Calculations on As$_{2}$In$_{5}$P$_{3}$ in R$\bar{3}$m with PBEsol yield a bulk modulus of 79 GPa.
Calculations on the (100) surface of K4H3F in I4/mmm (11.0 Å film) with HSE06 yield an electron affinity of 0.64 eV.
With HSEsol, we obtain for AuPdV in I4mm a calculated band gap of 0.00 eV.
Calculations on the (110) surface plane of C$_{3}$FeLa$_{3}$ in Cmcm (13.4 Å thick layer) with HSE06 yield a net moment of 0.21 μB/atom.
Calculations on InGa3P3Sb in Cm with PET-OMAD-S (machine-learned potential) yield a volume of 23.4 Å³/atom.
With PBEsol, we obtain for the (10$\bar{1}$0) surface plane of AgIn$_{2}$Sc$_{3}$ in P$\bar{3}$m1 (12.8 Å thick layer) a surface energy of 1.28 J/m2.
With HSE06+D3(BJ), we obtain for Hf$_{3}$Se$_{3}$Te$_{5}$Zr in P3m1 a density of states within about 0.4 eV of the Fermi level of 0.108 states/eV per atom.
With PBEsol, we obtain for Cd3S2Se in C2/c (remark: doubtful: the gap is so narrow that the bands may be crossed or inverted) a calculated band gap of 0.03 eV.
Calculations on a neutral Sb monovacancy ($\mathrm{V_{Sb}}$) (site 1 of 2) in FrRbSb$_{3}$ in Fmmm (30-atom supercell, referenced to the pure elements) with r2SCAN+SOC (remark: doubtful: it includes the strain energy of another functional's geometry) yield a defect formation energy of 1.36 eV.
With HSE06, we obtain for Au$_{2}$Ga$_{2}$Sn in P6$_{3}$/mmc (remark: doubtful: it includes the strain energy of another functional's geometry) an energy of formation of -0.20 eV/atom.
With r²SCAN, we obtain for the (100) surface of LaOsGe3 in I4mm (13.2 Å film) a surface energy of 1.23 J/m2.
Calculations on Fe substituting for Ti in NiAs-type TiSe in P63/mmc (1 in 18) with AM05 (remark: doubtful: it includes the strain energy of another functional's geometry) yield a substitution energy of 3.73 eV.
With HSE06, we obtain for the (010) surface plane of RuSeSn in P2$_{1}$/c (9.4 Å thick layer) a density of states within about 0.2 eV of the Fermi level of 0.382 states/eV per atom.
Calculations on a neutral S monovacancy ($\mathrm{V_{S}}$) (site 3 of 3) in AlCdLa$_{3}$S$_{7}$ in P6$_{3}$ (24-atom supercell, referenced to the pure elements) with HSE06 yield a defect formation energy of 3.83 eV.
With PBEsol, we obtain for AgCl$_{6}$KOs in P312 a largest spin moment on one atom of 1.129 μB.
Calculations on the (100) surface of BaPd5Ga2 in Immm (9.9 Å film) with HSE06 (remark: doubtful: it includes the strain energy of another functional's geometry) yield a surface energy of 0.96 J/m2.
Calculations on BaSrPo2 in P4/mmm with r²SCAN yield a bulk modulus of 29 GPa.
Calculations on AlCoCu in F$\bar{4}$3m with LDA yield a density of states within about 0.4 eV of the Fermi level of 1.067 states/eV per atom.
Calculations on the (100) surface plane of Ga$_{2}$Pt$_{2}$Zn in P4/mbm (6.9 Å thick layer) with HISS yield a calculated band gap of 0.00 eV.
Calculations on a P atom occupying a Sn lattice site ($\mathrm{P_{Sn}}$) in O$_{4}$Sn$_{2}$Ti in P4$_{2}$/mbc (1 out of 8) with r²SCAN yield a lattice constant c of 5.860 Å, a mean distance from the doped site to its 3 nearest neighbours of 1.643 Å and a change in volume per atom of -2.724 %.
Calculations on a neutral Te-on-Ga antisite (site 5 of 5) in a sheet of InGa5Te3Se3 (36-atom cell, from the pure elements) with HSE06 (remark: doubtful: it includes the strain energy of another functional's geometry) yield a defect formation energy of 2.62 eV.
With HSE06, we obtain for a Cl atom occupying a S lattice site ($\mathrm{Cl_{S}}$) (next to 6 Pb) in Pb$_{6}$S$_{7}$Sn in R$\bar{3}$ (1 out of 28) a calculated gap between filled and empty levels of 0.000 eV.
With HSE12s, we obtain for LuPd$_{2}$Sc in Immm a calculated band gap of 0.00 eV.
With SevenNet-0 (machine-learned potential), we obtain for CuO$_{2}$Sc in Cmcm a volume of 13.0 Å³/atom. When CuO2Sc (P63/mmc) is measured, the volume is 12.79 Å³/atom (250 K, diffraction).
With HISS, we obtain for the (100) surface plane of AlBaFSi in P4/nmm (8.4 Å thick layer) an ionization energy of 3.69 eV.
With vdW-DF-cx, we obtain for a Rh atom occupying a Fe lattice site ($\mathrm{Rh_{Fe}}$) in FeLa$_{2}$LiO$_{6}$ in R$\bar{3}$ (1 out of 4) (remark: not the ground state) a net spin moment of the cell of 11 μB and a largest spin moment on one atom of 2.240 μB.
Calculations on Co$_{5}$Ga$_{3}$Sn$_{2}$ in P2$_{1}$/m with r2SCAN+rVV10 (remark: doubtful: a missing or small moment may come from starting with too little spin, or none) yield a density of states within about 0.4 eV of the Fermi level of 0.970 states/eV per atom.
Calculations on F$_{6}$Li$_{2}$Zr in P$\bar{3}$1m with HSE06 yield a lattice constant a of 4.991 Å, a lattice constant c of 4.660 Å, a density of 3.620 g/cm³, a mean distance to the nearest neighbour of 2.021 Å and a shortest distance between two atoms of 2.019 Å. When it is measured, a = 4.973, c = 4.658 Å (diffraction).
With HSE06, we obtain for neutral antisite Cu on the As sublattice ($\mathrm{Cu_{As}}$) (site 1 of 3) in As$_{4}$Ca$_{2}$CuPt$_{3}$ in P$\bar{4}$m2 (30-atom supercell, referenced to the pure elements) (remark: doubtful: it includes the strain energy of another functional's geometry) a defect formation energy of 0.55 eV.
With r²SCAN, we obtain for AlCa$_{2}$Ga$_{7}$ in C222 an energy of formation of -0.41 eV/atom.
Calculations on a Br atom occupying a Cl lattice site ($\mathrm{Br_{Cl}}$) (site 2 of 2) in Cl$_{5}$NiRb$_{2}$ in I4mm (1 out of 20) with HSE06 yield a calculated widest gap near the Fermi level of 1.664 eV, a calculated gap between filled and empty levels of 1.664 eV, a net spin moment of the cell of 4 μB and a largest spin moment on one atom of 1.029 μB.
With r²SCAN, we obtain for the (10$\bar{1}$1) surface plane of Ta$_{7}$V$_{6}$ in R$\bar{3}$m (8.6 Å thick layer) a surface energy of 2.82 J/m2.